PbSrNb2O6 in P4/mmm; r²SCAN; density 7.216 g/cm³; mean distance to the nearest neighbour 2.185 Å; lattice constant a 4.043 Å; lattice constant c 8.118 Å; mean distance from the Nb site to its 6 nearest neighbours 2.024 Å
InGaAlSb3 in P3m1; GGA-PBE; energy of formation -0.13 eV per atom
YScGaN3 in P3m1, -3% biaxial strain in (0001), no Poisson relaxation; GGA-PBE; calculated smallest direct gap 1.670 eV
RuPdGe in P4/nmm, ε_biax = +3% in the (001) plane; GGA-PBE; calculated band gap 0.00 eV
LiFeSbO4 in Imma; PBE+U; net moment 0.00 μB per atom
CdSbSe3 in C2/m; PBE+D3(BJ) (remark: doubtful); hole mass (harmonic mean over directions) 0.290 m_e
Na2HgI4 in I-4, +2% biaxial strain in (001), no Poisson relaxation; GGA-PBEsol; mean electron mass 0.43 electron masses
Hf2SnPtS8 in P2/m, -2.4% uniaxial strain parallel to [100]; PBE+D3(BJ); longest distance from Hf to its first shell of neighbours 2.543 Å; mean transverse strain 0.561 %
Nb2RuIrO8 in Cmmm, -3% uniaxial strain parallel to [010]; GGA-PBE; net moment 0.06 μB per atom
Cd4SSe2Te in Pmm2, +2% uniaxial strain along [010]; optB88-vdW; volume 30.3 Å³ per atom
cuprous aluminum chloride in P2/m; PET-OMat-S (machine-learned potential) (remark: doubtful: it includes the strain energy of another functional's geometry); energy of formation -1.24 eV per atom
In2GaPAs2 in Imm2; PET-OMat-S (machine-learned potential); volume 26.5 Å³ per atom
In3GaP2As2 in R3m; PET-OMAD-S (machine-learned potential); volume 25.4 Å³ per atom
SiGe in P-3m1; GFN1-xTB (tight binding); elastic constant C44 29.50 GPa
CdZnBr4 in P2/m; rev-vdW-DF2; volume 27.3 Å³ per atom
NbCrCSi in Pmm2; GGA-PBE; density of states within about 0.2 eV of the Fermi level 0.715 states/eV per atom; mean Fermi velocity 2.285 10⁵ m/s
6H-carborundum in P6_3mc; GGA-PBE; calculated smallest direct gap 3.124 eV [experiment: SiC (3C, F-43m): smallest direct gap = 5.8 eV (X5v-X1c critical point transition, assigned with band calculation, reflectivity)]
Ba2CoNiTe4 in P4mm; SevenNet-l3i5 (machine-learned potential); volume 29.5 Å³ per atom
stannite Cu2HgGeS4 in I-42m, +2.25% uniaxial strain along [110], other dimensions held; GGA-PBE (remark: doubtful: the gap is so narrow that the bands may be crossed or inverted); calculated smallest direct gap 0.032 eV [experiment: unstrained Cu2HgGeS4 (high-temperature orthorhombic, Pmn21): band gap = 1.6 eV]
ScGaO3 in R32; GGA-PBEsol (remark: doubtful); hole mass (harmonic mean over directions) 1.377 m_e
Al3PAs2 in P6_3mc; GGA-PBEsol; mean electron mass 0.38 electron masses
TiSiC2 in P6_3mc; GGA-PBE; energy of formation -0.12 eV per atom
ordered CdSi0.5Ge0.5As2 in I-4; GGA-PBEsol; volume 24.4 Å³ per atom
ordered Cd0.5Zn0.5GeO3 in R3; MACE-MPA-0 (machine-learned potential); elastic constant C44 18.54 GPa; Poisson's ratio (Hill average) 0.307; longitudinal speed of sound in a polycrystal 4.962 km/s; transverse speed of sound in a polycrystal 2.618 km/s; elastic Debye temperature 390.2 K
CaMnSO2 in P4/mmm, at a pressure of 6 GPa; MACE-MPA-0 (machine-learned potential); volume 13.9 Å³ per atom
cadmium zirconate in R3c; HSE06@PBE; calculated band gap 4.17 eV
hcp iridium; GGA-PBE; density of states within about 0.2 eV of the Fermi level 1.230 states/eV per atom; mean Fermi velocity 5.165 10⁵ m/s
Hg4Zn2Se3Te3 in Pm, ε_biax = +2% in the (100) plane; GGA-PBEsol; longest distance from Zn to its first shell of neighbours 2.687 Å; strain normal to the (100) plane -2.055 %
SrMgSe2 in P4/mmm; GGA-PBEsol; volume 25.8 Å³ per atom
MnCoPdNi in Pmmm, ε_biax = -1% in the (001) plane; DFT-LDA (remark: doubtful); mean Fermi velocity 2.194 10⁵ m/s
Cu2O in Pn-3m; rigid-ion Morse (force field); volume 13.0 Å³ per atom [experiment: volume = 12.97 Å³/atom (diffraction)]
hexagonal close-packed elemental ruthenium, ε_biax = -1.5% in the (10-10) plane; EAM (force field); lowest optical phonon at the zone centre (negative if imaginary) 128.2 cm⁻¹